Calculated properties

According to CHGNet 0.3.0+D3(BJ) (machine-learned potential), C16H24B2P2 in #2 has an average volume per atom of 9 Å3/atom. In experiments on C16H24B2P2 (P-1), the volume is 9.55 Å³/atom (99 K, diffraction).
At the PBEsol+SOC level, GaNiSi2O6 in #146 shows a DOS within ~0.2 eV of EF of 0.509 states/eV per atom, a largest atomic spin magnetic moment of 1.001 μ_B and a maximum magnitude of the site-projected orbital moment of 0.195 μ_B.
According to HSE06, InAgMg5 in #123 has a DOS within ~0.2 eV of EF of 0.280 states/eV per atom.
According to r²SCAN, WMoSe6 in P3m1 has a theoretical density of 4.928 g/cm3, an average distance from each atom to its closest neighbor of 2.291 Å, a length of lattice vector a of 6.988 Å, a cell length c of 18.01 Å and an average Se-site bond length (first coordination sphere) of 2.291 Å.
At the GW (G0W0@r²SCAN) level, NiSe5SF2 in P1 (remark: doubtful: the step to a band edge, which was taken from another method's bands, may not hold here) shows a calculated E_gap of 1.7 eV.
At the PET-OMat-S (machine-learned potential) level, In6AsSb5 in #25 shows a lowest zone-center optical phonon frequency (negative if imaginary) of 29.11 cm^-1.
At the r²SCAN+SOC level, Ta3O8 in #51 (-0.75% strain applied along the [010] axis) shows a DOS within ~0.4 eV of EF of 0.407 states/eV per atom.
At the PBEsol level, Pb6Ir7Y4 in #229 (-0.5% strain applied along the [001] axis) shows an average volume per atom of 20 Å3/atom.